Calculated properties

cubic NiTi₂ (space group Fm3̄m, No. 225) / optB86b-vdW / volume: 16 Å³ per atom [measured: NiTi2 (Fd-3m): volume = 15.11 Å³/atom (diffraction)]
B4N3P (space group P-6m2) / PBE+D3(BJ) (remark: doubtful: the gap is so narrow that the bands may be inverted) / mean electron effective mass: 0.06 electron masses
Ni2Au3Al3 (space group P4mm) / MACE-MPA-0 (machine-learned potential) / volume: 15 Å³ per atom
monoclinic InGaO₃ (space group Cm, No. 8), -0.75% uniaxial strain along [010] / PBE0@PBE / computed band gap: 3.8 eV [measured: unstrained InGaO3 (β-Ga2O3 type, C2/m): band gap = 3.3 eV (approximate)]
orthorhombic In₂BiBr (space group Imm2, No. 44), +0.75% biaxial strain in the (001) plane / PET-OMat-S (machine-learned potential) (remark: doubtful: it relaxed to a cell whose proportions differ from the given one's by over 8%) / energy relative to the unstrained cell: 0.639 meV/atom / mean in-plane stress, positive in tension: 0.411 GPa
tetragonal Fe₅Pt₃Ni₂ (space group P4/mmm, No. 123), +0.75% uniaxial strain along [100] / DFT (PBEsol) / computed band gap: 0.0 eV
tetragonal SrMg₄Si₃ (space group P4/mmm, No. 123) / DFT (PBE) (remark: doubtful: it includes the strain energy of another functional's geometry) / formation energy: -0.3 eV per atom
BiIn3O6 (space group R3), -1% biaxial strain in the (0001) plane / DFT (PBEsol) / strain normal to the (0001) plane: 1.255 %
trigonal Sc₂Ge₂Te₅ (space group P3̄m1, No. 164), -1.6% biaxial strain in the (0001) plane / HSE06 hybrid DFT / computed band gap: 0.8 eV
tetragonal EuSrTi₂O₆ (space group I4̄2m, No. 121), +1% biaxial strain in the (100) plane / DFT (PBEsol) / net magnetic moment: 0.7 μB per atom
GaAlS3 (space group R-3) / SevenNet-l3i5 (machine-learned potential) / elastic constant C44: 17.96 GPa
LiAg3 (space group I4/mmm), +0.5% biaxial strain in the (001) plane / DFT (PBE) / density of states within about 0.2 eV of the Fermi level: 0.290 states/eV per atom / mean Fermi velocity: 10.85 10⁵ m/s / energy relative to the unstrained cell: 0.215 meV/atom / mean in-plane stress, positive in tension: 0.283 GPa
TlI-type tin monosulfide / rev-vdW-DF2 / lattice constant a: 4.086 Å / lattice constant b: 11.52 Å / lattice constant c: 4.101 Å / density: 5.189 g/cm³ / mean distance to the nearest neighbour: 2.604 Å / shortest distance from S to its first shell of neighbours: 2.604 Å [measured: SnS (herzenbergite, Pnma): density = 5.2 g/cm³ (from X-ray cell)]
TmLi2In (space group Fm-3m), on the lattice of TmAu2In / MACE-MPA-0 (machine-learned potential) / longitudinal speed of sound in a polycrystal: 3.399 km/s / transverse speed of sound in a polycrystal: 2.002 km/s / elastic Debye temperature: 239.4 K
HfZr3O8 (space group Amm2), -0.5% biaxial strain in the (001) plane / PET-OMat-S+D3(BJ) (machine-learned potential) / volume: 11 Å³ per atom
2H delafossite copper indium oxide / DFT (PBE) / lowest optical phonon at the zone centre (negative if imaginary): 37.95 cm⁻¹
hexagonal WSeO₆ (space group P6/mmm, No. 191) / PET-OMat-S (machine-learned potential) (remark: without LO-TO splitting) / highest zone-center phonon frequency: 1029 cm⁻¹
ZrSeTe, ultrathin sheet, +1.5% biaxial strain in its plane / vdW-DF-cx / density of states within about 0.2 eV of the Fermi level: 0.163 states/eV per atom / energy relative to the unstrained cell: 4.606 meV/atom / mean in-plane stress, positive in tension: 1.062 N/m
cubic ordered NaBr₀.₇₅Cl₀.₂₅ (space group Pm3̄m, No. 221), +1% biaxial strain in the (001) plane / r2SCAN meta-GGA / hole mass (harmonic mean over directions): 1.112 m_e / energy relative to the unstrained cell: 0.869 meV/atom / mean in-plane stress, positive in tension: 0.618 GPa
cubic ZnCo₂S₄ (space group Fd3̄m, No. 227), +2% uniaxial strain along [001] / DFT (PBEsol) / density: 4.799 g/cm³ / mean distance to the nearest neighbour: 2.246 Å / shortest distance from S to its first shell of neighbours: 2.234 Å / longest distance from S to its first shell of neighbours: 2.323 Å / mean transverse strain: -0.639 %
hexagonal boron nitride (space group P6̄m2, No. 187), at 8 GPa / r²SCAN+rVV10 / computed band gap: 4.8 eV [measured: BN (P-6m2) at ambient pressure: optical gap = 6.04 eV (deep-UV cryogenic micro-photoluminescence of the exciton)]
monoclinic CdFeSi₂O₆ (space group C2/c, No. 15) / r2SCAN meta-GGA / largest spin moment on one atom: 3.680 μB
RuIrCo2 (space group C2/m) / DFT (PBEsol) / density of states within about 0.2 eV of the Fermi level: 1.443 states/eV per atom / mean Fermi velocity: 3.307 10⁵ m/s / spin polarisation near the Fermi level: -7.96 % / largest spin moment on one atom: 1.254 μB
cubic PbCNi₃ (space group Pm3̄m, No. 221) / DFT (PBE) / Poisson's ratio (Hill average): 0.387 / longitudinal speed of sound in a polycrystal: 4.484 km/s / transverse speed of sound in a polycrystal: 1.925 km/s / elastic Debye temperature: 280.1 K
Ti2Mo9Cu (space group C2/m) / EAM (force field) / lowest optical phonon at the zone centre (negative if imaginary): 119.8 cm⁻¹
trigonal In₂Ga₃AlSb₆ (space group P3m1, No. 156) / PBE+D3(BJ) / computed band gap: 0.0 eV
mercuric chloride, ultrathin sheet, on the lattice of CdCl2 / DFT (PBEsol) / electron affinity: 4.9 eV
monoclinic TaVSe₅ (space group Pm, No. 6) / DFT (PBEsol) / volume: 28 Å³ per atom
NaAgO4 (space group P2/m) / SevenNet-l3i5 (machine-learned potential) / lowest optical phonon at the zone centre (negative if imaginary): 84.25 cm⁻¹
trigonal EuGeN₂ (space group P3m1, No. 156), +2% biaxial strain in the (0001) plane / DFT (PBEsol) / computed band gap: 0.0 eV
Zn3SeTe2 (space group Imm2) / DFT-LDA / formation energy: -0.3 eV per atom
TiAg (space group Pm-3m), on the lattice of LuAg / DFT (PBEsol) / density of states within about 0.2 eV of the Fermi level: 1.214 states/eV per atom / mean Fermi velocity: 2.557 10⁵ m/s / spin polarisation near the Fermi level: 25.97 % / largest spin moment on one atom: 0.881 μB